cubic BaAgAlH6 (space group F-43m, cubic) / PBEsol / volume 13 Å³ per atom
hexagonal YTi3N4 (space group P6_3/mmc, hexagonal) / HSE12s / volume 10 Å³ per atom
CaCuO2 (space group Cmmm), at 8 GPa / PBEsol / volume 11 Å³ per atom
cubic UNi4Zn (space group F-43m, cubic), +0.8% biaxial strain parallel to (001) / SevenNet-l3i5 (machine-learned potential) / volume 14 Å³ per atom
tetragonal Cu3AgGa5 (space group I-4m2, tetragonal) / r²SCAN / volume 16 Å³ per atom
cubic perovskite PbSnO3 / PBEsol / volume 13 Å³ per atom [expt.: PbSnO3 (Fd-3m): volume = 15.39 Å³/atom (diffraction)]
monoclinic WMo2S2Se4 (space group Cm, monoclinic) / HSE06+D3 / volume 19 Å³ per atom
tetragonal CaSc2CSn (space group P4/mmm, tetragonal) / r²SCAN / volume 20 Å³ per atom
monoclinic Bi2YS4Cl (space group C2/m, monoclinic), P = 0.5 GPa / r²SCAN / volume 24 Å³ per atom
cubic Ba2IrO6 (space group Fm-3m, cubic) / r2SCAN+SOC / volume 15 Å³ per atom
Ga3B5N7P (space group P3m1) / SG4 / volume 9 Å³ per atom
monoclinic HfZr2Pd4As4 (space group Pm, monoclinic), +0.75% [001] uniaxial strain / PET-MAD-S 1.6 (machine-learned potential) / volume 18 Å³ per atom
Y5C (space group R-3m), +2.4% uniaxial strain along [1-100] / PBEsol / volume 27 Å³ per atom
Ni7Sn3 (space group C2/m) / MACE-MPA-0 (machine-learned potential) / volume 14 Å³ per atom
monoclinic YSc2Ga3N6 (space group Cm, monoclinic) / PBEsol / volume 11 Å³ per atom
triclinic C2H6N10O2 (space group P-1, triclinic), +2% biaxial strain parallel to (001) / r2SCAN+D3(BJ) / volume 9 Å³ per atom [expt.: unstrained C2H6N10O2 (P-1): volume = 8.77 Å³/atom (298 K, diffraction)]
ilmenite-type ZnSnO3 (space group R-3) / r²SCAN / volume 11 Å³ per atom
monoclinic C30H18 (space group C2/c, monoclinic), P = 6 GPa / rVV10 / volume 8 Å³ per atom [expt.: C30H18 (C2/c) at ambient pressure: volume = 10.65 Å³/atom (296 K, diffraction)]
monoclinic Si4AsN3O2 (space group Cc, monoclinic), 31% unlike-species pairs, P1 ordering / PBEsol / volume 13 Å³ per atom
tetragonal MoCo2Pt (space group I4/mmm, tetragonal), P = 2.5 GPa / PET-OMat-S (machine-learned potential) / volume 13 Å³ per atom
monoclinic Cd3ZnHg2O6 (space group C2/m, monoclinic), 33% unlike-species pairs, C2/m ordering / r²SCAN / volume 14 Å³ per atom
monoclinic FeCoPd4Ni5 (space group Cm, monoclinic) / SevenNet-0 (machine-learned potential) / volume 13 Å³ per atom
tetragonal B2PAs (space group I-42d, tetragonal) / PBEsol+D3(BJ) / volume 12 Å³ per atom
2H-TaS2 (space group P63/mmc), -0.5% biaxial strain in the (0001) plane / r2SCAN+D3(BJ)-ATM / volume 19 Å³ per atom [expt.: unstrained TaS2 (P63/mmc): volume = 19.18 Å³/atom (diffraction)]